* Ti2Be2C3 (P6_3/mmc): r2SCAN mean atomic volume 8.9 A^3/atom
* VO2Cl (Pnma): r2SCAN+rVV10 mean atomic volume 16.6 A^3/atom
* ScAlO3 (Pbcn): PBEsol mean atomic volume 12.1 A^3/atom; vs lab value: ScAlO3 (Pnma): volume 9.30 Å³/atom (293 K, diffraction)
* InS9 (P-3): HSEsol mean atomic volume 28.7 A^3/atom
* Ge3O3N2 (Cmc21): r2SCAN mean atomic volume 10.5 A^3/atom
* Ag3Ga3W2O12 (Ia-3d): r2SCAN+U mean atomic volume 12.5 A^3/atom
* ScInO3 (R-3): HSE06 mean atomic volume 12.2 A^3/atom
* NdZnSi (P-6m2): r2SCAN mean atomic volume 21.2 A^3/atom
* InTa2Se4 (R-3m): r2SCAN mean atomic volume 23.6 A^3/atom
* La3Sn (Pm-3m): r2SCAN+rVV10 mean atomic volume 31.4 A^3/atom; vs lab value: volume 33.65 Å³/atom (diffraction)
* chalcopyrite CuBSe2 (I-42d): HSE06 mean atomic volume 17.0 A^3/atom
* Ti3Sn7O20 (Cmmm): r2SCAN mean atomic volume 11.6 A^3/atom
* Na3Al3W2O12 (Ia-3d): r2SCAN mean atomic volume 11.4 A^3/atom
* AgSi2As3 (Cmc21): HSE06+D3 mean atomic volume 21.3 A^3/atom
* Ca3NdCu2Al2O10 (P21): r2SCAN mean atomic volume 12.1 A^3/atom
* CaNiBN (P4/nmm): r2SCAN mean atomic volume 11.7 A^3/atom
* In3Te4 (R-3m): rev-vdW-DF2 mean atomic volume 31.1 A^3/atom
* Sr3IrO6 (P2_1/c): r2SCAN mean atomic volume 14.7 A^3/atom
* KZr2SbSe6 (P-31m): r2SCAN mean atomic volume 32.1 A^3/atom
* MnAg3 (Pm-3m): r2SCAN mean atomic volume 17.1 A^3/atom
* LaGaO (Cmcm): r2SCAN mean atomic volume 21.5 A^3/atom
* PaMnC2 (P4/nmm): r2SCAN mean atomic volume 11.8 A^3/atom
* LiPb2TeO6 (R-3): r2SCAN mean atomic volume 12.8 A^3/atom
* chalcopyrite-type CuPN2: HSE06 mean atomic volume 9.6 A^3/atom
* TiNb2Te6 (R-3): vdW-DF-cx mean atomic volume 25.6 A^3/atom
* PbThMo10Re2Se6S10 (P-1): r2SCAN mean atomic volume 19.6 A^3/atom
* LiCr(TeO3)2 (P2_1): r2SCAN+U mean atomic volume 13.6 A^3/atom
* Ta2AsTe (P-6m2): r2SCAN+rVV10 mean atomic volume 19.1 A^3/atom
* CrF2 (P42/mnm): r2SCAN mean atomic volume 13.8 A^3/atom; vs lab value: CrF2 (P21/c): volume 12.96 Å³/atom (diffraction)
* Tl4CdNb2O8 (P-4): HSE06 mean atomic volume 24.9 A^3/atom
* PtSnO4 (P2/m): r2SCAN mean atomic volume 11.5 A^3/atom
* CaPd4As2 (P4_2/mnm): r2SCAN mean atomic volume 17.3 A^3/atom